Simulation summary

## copper gallium iodide CuGaI4 (space group I-4, No. 82), at 1.5 GPa
hybrid DFT (HSE06) results
change in volume: -14.16 %

## MnFePtGa (space group F-43m), on the lattice of MnFeNiGa
TM results
density of states within about 0.2 eV of the Fermi level: 0.511 states/eV per atom
mean Fermi velocity: 2.060 10⁵ m/s
spin polarisation near the Fermi level: 84.62 %
largest spin moment on one atom: 2.804 μB

## Zr2AuZn (space group P4/mmm)
DFT (PBEsol) results
volume: 18 Å³/atom

## intermetallic RuPtAl2 (space group Pmmm, No. 47)
DFT (PBEsol) results
formation energy: -0.9 eV/atom

## intermetallic Sr2Pd3In (space group R-3m, No. 166), on the lattice of Ca2Pd3In
MACE-MPA-0 (machine-learned potential) results
lowest optical phonon at the zone centre (negative if imaginary): 76.43 cm⁻¹

## intermetallic V4Al3 (space group I4/mmm, No. 139)
HSE12s results
density of states within about 0.2 eV of the Fermi level: 0.329 states/eV per atom

## intermetallic Sr2IrZn (space group Amm2, No. 38)
DFT (r2SCAN) results
phonon-limited resistivity at 300 K: 23 μΩ cm

## potassium palladium selenide K2PdSe2 (space group Immm, No. 71)
DFT (r2SCAN) results
density: 4.193 g/cm³
mean distance to the nearest neighbour: 2.846 Å
lattice constant a: 3.770 Å
lattice constant b: 7.428 Å
lattice constant c: 9.688 Å
mean distance from the Se site to its 2 nearest neighbours: 2.499 Å

## nickel metaphosphate (NiP2O6) (space group C2/m, No. 12)
DFT (PBEsol) results
net magnetic moment: 0.2 μB/atom

## intermetallic VIrPb (space group F-43m, No. 216)
DFT (r2SCAN) results
volume: 19 Å³/atom

## ordered Hf0.5Zr0.5O2 (space group P-4m2, No. 115), at 10 GPa
PET-MAD-S 1.6 (machine-learned potential) results
mean lattice thermal conductivity at 300 K: 7.065 W/(m K)
lattice thermal conductivity across the c axis at 300 K: 7.562 W/(m K)
lattice thermal conductivity along the c axis at 300 K: 6.070 W/(m K)
mean lattice thermal conductivity at 300 K with a single isotope of each element: 7.083 W/(m K)

## CoNi3 (space group R-3m)
hybrid DFT (HSE06) results
formation energy: 0.0 eV/atom

## aluminum tantalate (AlTaO4) (space group P2/c, No. 13)
PET-OMAD-S (machine-learned potential) results
volume: 10 Å³/atom
lab value: AlTaO4 (C2/m): volume = 11.73 Å³/atom (diffraction)

## intermetallic TiNbZn2 (space group P4/mmm, No. 123), -1% uniaxial strain along [100]
HSE12 results
volume: 16 Å³/atom

## InGa3P3Bi (space group R3m, No. 160)
DFT-LDA results
density of states within about 0.2 eV of the Fermi level: 0.339 states/eV per atom

## Ti2PtPdGa2 (space group P-6m2), at 4 GPa
hybrid DFT (HSE06) results
calculated band gap: 0.0 eV